DFT results

PBEsol gives Mg₃Ag₂Se₄ in P4̄3m, No. 215 a cell volume per atom of 25 Å³ per atom.
PBE+U gives CuNiF4 in Cmmm a magnetic moment per atom of 0.5 μB/atom.
LDA gives CuS in P4₂/mmc, No. 131 a cell volume per atom of 17 Å³ per atom. When CuS (P63/mmc) is measured, the volume is 16.82 Å³/atom (55 K, diffraction).
SCAN predicts that YLuAl₂O₆ in R3, No. 146 has a reciprocal of the direction-averaged inverse hole effective mass of 0.951 m0.
r2SCAN predicts that CaF2-type NiSi₂ (-2.25% uniaxial strain along [110], other dimensions held) has a D(E) averaged from about 0.2 eV below to about 0.2 eV above EF of 0.275 states/eV per atom and a mean magnitude of the group velocity on the Fermi surface of 6.516 10⁵ m/s.
PET-MAD-S 1.6 (machine-learned potential) predicts that MgPbZr₂S₆ in Pmm2, No. 25 (remark: without LO-TO splitting) has a highest-frequency Γ mode without LO–TO splitting of 424 1/cm.
PBE+U predicts that K₃Cu₂NiF₉ in P4/mmm, No. 123 has a formation energy per atom of -2.5 eV/atom.
PBE predicts that γ-TiCu in P4/nmm has a formation energy per atom of -0.1 eV/atom. As measured, it has a formation enthalpy of -22.2 kJ/mol (powder, calorimetry).
PBEsol predicts that TlBPAs in R3m, No. 160 (on the lattice of InBPAs) (remark: without LO-TO splitting) has a highest-frequency Γ mode without LO–TO splitting of 730 1/cm.
PET-OMAD-S (machine-learned potential) gives Pb₃SnSeTe₃ in P4/mmm, No. 123 (-0.5% uniaxial strain along [110]) a cell volume per atom of 32 Å³ per atom.
SevenNet-l3i5 (machine-learned potential) predicts that Ga₂AlAsSb₂ in P3m1, No. 156 has a cell volume per atom of 28 Å³ per atom.
r2SCAN predicts that Pb₂NBr in R3̄m, No. 166 (on the lattice of Pb2NI) has a D(E) averaged from about 0.2 eV below to about 0.2 eV above EF of 0.088 states/eV per atom.
PBEsol gives ScGaAl₂N₄ in P4̄2m, No. 111 (-0.8% biaxial strain in the (001) plane) (remark: without LO-TO splitting) a highest-frequency Γ mode without LO–TO splitting of 704 1/cm.
WC gives Pb₂CaMoO₆ in Fm3̄m, No. 225 (remark: doubtful) a reciprocal of the direction-averaged inverse hole effective mass of 1.897 m0.
r2SCAN predicts that Ti4VCN4 in Immm (+0.8% biaxial strain in the (001) plane) has a D(E) averaged from about 0.2 eV below to about 0.2 eV above EF of 0.474 states/eV per atom, a ΔE vs. the undeformed cell of 2.232 meV/atom and a ⟨σ∥⟩ (tension positive) of 4.870 GPa.
PBE+D2 predicts that Nb2O5 in Pmm2 has a calculated bandgap energy of 1.4 eV. Experiment gives Nb2O5 (phase not stated) a band gap of 3.4 eV (n-type).
r2SCAN predicts that PtNiGeSi in Pmn2₁, No. 31 (on the lattice of PtPdGeSi) has a D(E) averaged from about 0.2 eV below to about 0.2 eV above EF of 0.305 states/eV per atom.
PBEsol predicts that Zr4Nb3N7 in C2/m has a cell volume per atom of 11 Å³ per atom.
PBE+D3(BJ) predicts that TaWMo₂Se₈ in P6̄m2, No. 187 (-1% biaxial strain in the (11-20) plane) has a unit-cell parameter a of 3.295 Å, a cell length c of 25.14 Å, a density of 8.295 g cm⁻³, a mean NN distance of 2.537 Å, a d_min(W–first shell) of 2.533 Å and a largest W–ligand distance in the first coordination shell of 2.542 Å.
HSE06@PBE gives Cs₂SnGeCl₆ in P4/mmm, No. 123 a calculated Eg (direct) of 0.714 eV.
PBE+U gives Mg₂Ta₂VO₈ in C2/c, No. 15 a largest atomic spin magnetic moment of 2.670 Bohr magnetons.
PBE predicts that InSbNAs in P3m1, No. 156 has a VRH shear modulus G of 18.92 GPa, a modulus of elasticity (Hill average) of 51.59 GPa, a second-order elastic constant C11 of 89.79 GPa, a second-order elastic constant C12 of 68.01 GPa, a second-order elastic constant C13 of 34.36 GPa and a second-order elastic constant C33 of 113.8 GPa.
r2SCANh gives Ga₂YBN₄ in P3m1, No. 156 a calculated Eg (direct) of 2.626 eV.
PBEsol predicts that Ti₆Ni₁₆Ge₇ in Fm3̄m, No. 225 (+3.6% biaxial strain in the (110) plane) has a cell volume per atom of 13 Å³ per atom.